GaInSe₂ (R3m), nanosheet, 3 layers by HSE06@PBE → theoretical band gap 1.34 eV
(100) monoclinic AlGaO₃ surface, 5.8 Å film by PBEsol → theoretical band gap 3.09 eV [experiment: AlGaO3 (alloy, R-3c): band gap 6.45 eV (film, XPS energy-loss onset)]
TiSSe (R3m), nanosheet, 2 layers by r2SCAN (remark: doubtful: the smearing may have much effect on the result) → theoretical band gap 0.58 eV
(001) rock-salt gallium(III) nitride surface, 12.7 Å film by r2SCAN → theoretical band gap 0.62 eV [experiment: bulk GaN (adamantine): band gap 3.4 eV (300 K)]
(100) Al₃PAs₂ surface (I-4m2), 7.9 Å film by r2SCAN → theoretical band gap 1.48 eV
GaIn₃Sb₃N (Pm) by HSE06 → theoretical band gap 0.00 eV
(110) delta-titanium dihydride surface, 10.9 Å film by PBE → theoretical band gap 0.00 eV [experiment: bulk TiH2 (Fm-3m): band gap 0 eV (metallic, no gap)]
Cd₂PI (P3m1) by HSE06@PBE → theoretical band gap 0.83 eV